PBE run on Sc4Co4Ge7 (#139) finished: net magnetic moment = 0.00 μB/atom
PET-MAD-S 1.6 (machine-learned potential) run on cristobalite-type aluminium phosphate (#82) finished: bulk modulus = 29 GPa; vs measured: AlPO4 (α-quartz type, P3121): bulk modulus = 29.3 GPa (298 K, adiabatic, Hill average from single-crystal constants, ultrasonic pulse)
HSE06@PBE run on MoSeTe, 2D slab finished: electron affinity = 3.30 eV
PBEsol run on PbSrFeBiO6 (F-43m), at 3 GPa (remark: not the ground state) finished: largest spin moment on one atom = 2.373 μB
PBEsol run on NaLaTi2S6 (#123) finished: density = 3.620 g/cm³, mean distance to the nearest neighbour = 2.524 Å, lattice constant a = 4.695 Å, lattice constant c = 9.365 Å, mean distance from the S site to its 2 nearest neighbours = 2.354 Å
PET-OMat-S (machine-learned potential) run on hafnia (#137) finished: shear modulus (Hill average) = 55.25 GPa, Young's modulus (Hill average) = 150.1 GPa, elastic constant C11 = 366.8 GPa, elastic constant C12 = 224.5 GPa, elastic constant C13 = 54.82 GPa, elastic constant C33 = 270.0 GPa; vs measured: HfO2 (P21/c): shear modulus = 109.2 GPa (powder, sonic resonance at room temperature); HfO2 (monoclinic, P21/c): Young's modulus = 240 GPa (298 K)
HSE06@PBE run on NaMgHBr2 (#10), constrained to the NaMgHCl2 lattice finished: computed smallest direct gap = 5.381 eV
PBE+D3(BJ) run on HfTiSe4 (#12), (001) plane strained biaxially by -2.25% finished: volume = 21.7 Å³/atom
EAM (force field) run on Ag2CuAl9 (#123), (001) plane strained biaxially by +2.4% finished: volume = 16.6 Å³/atom
r²SCAN+D4 run on MgB2H8 (#102) finished: mean electron effective mass = 0.60 m_e
PBE run on HfZrGe2O8 (I-4), at 10 GPa finished: change in volume = -4.234 %
r²SCAN run on ScSn2TaO6 (#38) finished: formation energy = -2.54 eV/atom
MACE-MPA-0 (machine-learned potential) run on Li3NbO8 (#121) finished: elastic constant C44 = 17.58 GPa, Poisson's ratio (Hill average) = 0.300, longitudinal speed of sound in a polycrystal = 5.667 km/s, transverse speed of sound in a polycrystal = 3.026 km/s, elastic Debye temperature = 446.0 K
PBEsol run on AgRu (#59) finished: density = 11.65 g/cm³, mean distance to the nearest neighbour = 2.677 Å
r²SCAN run on PbZrO3 (Amm2), -1% uniaxial strain along [010] finished: mean electron effective mass = 0.36 m_e
LDA run on CdMgSSe (#156), +1.5% axial strain in the [1-100] direction finished: volume = 24.7 Å³/atom
r²SCAN run on VGe2Sb (#160) finished: lattice constant a = 3.693 Å, lattice constant c = 20.28 Å, density = 6.613 g/cm³, mean distance to the nearest neighbour = 2.587 Å
PBEsol run on Ba2ScTaO6 (P4/mmm) finished: computed band gap = 1.05 eV; vs measured: Ba2ScTaO6 (Fm-3m): band gap = 4.66 eV (powder, diffuse reflectance)
LDA run on Zr2Se3Te (#8), (100) plane strained biaxially by -1% finished: volume = 24.8 Å³/atom
PBEsol run on RhPb2 (#140) finished: density = 13.25 g/cm³, mean distance to the nearest neighbour = 2.886 Å, lattice constant a = 6.677 Å, lattice constant c = 5.816 Å, mean distance from the Rh site to its 10 nearest neighbours = 2.891 Å; vs measured: a = 6.651 Å (CuAl2 type, X-ray diffraction)
LDA (VWN) run on Co3NiCu3Hg (#187) finished: net magnetic moment = 0.60 μB/atom
PBEsol run on TaNbCN (#156) finished: lattice constant a = 3.239 Å, lattice constant c = 5.857 Å, density = 9.359 g/cm³, mean distance to the nearest neighbour = 2.031 Å, shortest distance from N to its first shell of neighbours = 2.038 Å, longest distance from N to its first shell of neighbours = 2.070 Å
LDA run on NbW2MoS8 (P-6m2) finished: density of states within about 0.4 eV of the Fermi level = 0.190 states/eV per atom
PBE run on TiVC (#160) finished: elastic constant C13 = 110.9 GPa, elastic constant C33 = 247.8 GPa, elastic constant C44 = 18.77 GPa, Drude plasma energy (mean over directions) = 4.119 eV, Drude plasma energy (in the basal plane) = 3.976 eV, Drude plasma energy (along c) = 4.389 eV